CdZn4Se4Te in R3m, -1.6% biaxial strain in the (11-20) plane by DFT (r2SCAN) -> theoretical smallest direct gap 0.244 eV
InAl2N3 in P-3m1, at 3 GPa by RS-DDH -> theoretical smallest direct gap 4.321 eV
Rb2LiScF6 in Fm-3m by M08-HX -> theoretical smallest direct gap 12.61 eV
beta-lutetium pyrosilicate, (100) in-plane biaxial strain of -3% by PBEsol+D3(BJ) -> theoretical smallest direct gap 4.508 eV; vs lab value: unstrained Lu2Si2O7 (C2/m): optical gap 7.15 eV (10 K, exciton peak in synchrotron VUV luminescence excitation)
BeO in F-43m by hybrid DFT (HSE06) -> theoretical smallest direct gap 9.578 eV; vs lab value: BeO (P63mc): band gap 10.4 eV
BAsO4 (boron arsenate) in F-43m by HISS+SOC -> theoretical smallest direct gap 7.372 eV
Ag3PS4 (silver thiophosphate) in Pmn21, (100) in-plane biaxial strain of -0.5% by evGW0@r2SCAN -> theoretical smallest direct gap 2.264 eV; vs lab value: unstrained Ag3PS4 (Pmn21): band gap 2.43 eV (powder, diffuse reflectance)
SrInGaSnO6 in R3, at the lattice parameters of SrAlInSnO6 by DD-PBE0 -> theoretical smallest direct gap 4.387 eV
YZnPS in R-3m by DD-RSH-CAM -> theoretical smallest direct gap 2.253 eV
Ga3Al2AsSb4 in R3m, ε_[0001] = -2.4%, uniaxial by DFT (r2SCAN) (remark: doubtful: the gap is so narrow that the bands may be crossed or inverted) -> theoretical smallest direct gap 0.128 eV
LaCuSe2 in C2/m by SCAN0 -> theoretical smallest direct gap 3.177 eV
Mg2CdZnO4 in P-4m2 by hybrid DFT (HSE06) -> theoretical smallest direct gap 2.925 eV
MgZn5Te6 in P3m1 by hybrid DFT (HSE06) -> theoretical smallest direct gap 2.255 eV
ZnCd2Se3 in P3m1, -3% uniaxial strain along [0001], other dimensions held by hybrid DFT (HSE06) -> theoretical smallest direct gap 1.705 eV, energy relative to the unstrained cell 7.330 meV/atom, uniaxial stress, positive in tension -2.926 GPa; vs lab value: unstrained ZnCd2Se3 (alloy, P63mc): band gap 1.99 eV (295 K, photoluminescence)
BaTe (barium telluride) in Pm-3m, at 6 GPa by TASK -> theoretical smallest direct gap 1.911 eV
HgF (mercurous fluoride) in I4/mmm, at 4 GPa by mBEEF -> theoretical smallest direct gap 2.792 eV